Simulation summary

1. PbMgSe₂ (Pmmn, #59): r2SCAN+rVV10 mean atomic volume 29 Å³/atom
2. Mg2Si (Pnma), at 4 GPa: PBEsol mean atomic volume 18 Å³/atom; vs experimental value: Mg2Si (Fm-3m) at ambient pressure: volume 21.22 Å³/atom (diffraction)
3. CoC₆N₆H₃ (hexacyanocobaltic acid) (P3̄1m, #162): r²SCAN mean atomic volume 12 Å³/atom
4. SrMg2Li6 (Immm): MACE-MPA-0 (machine-learned potential) mean atomic volume 26 Å³/atom
5. ZrPt2S3Se3 (P3m1): rVV10 mean atomic volume 22 Å³/atom
6. TiRh₂Al₅ (Cm, #8), +1.6% [001] uniaxial strain: r²SCAN mean atomic volume 15 Å³/atom
7. SnO₂ (tin dioxide) (Pnma, #62): SevenNet-l3i5 (machine-learned potential) mean atomic volume 12 Å³/atom; vs experimental value: SnO2 (P42/mnm): volume 11.97 Å³/atom (diffraction)
8. GeSi4C4Sn (Cm): r²SCAN mean atomic volume 13 Å³/atom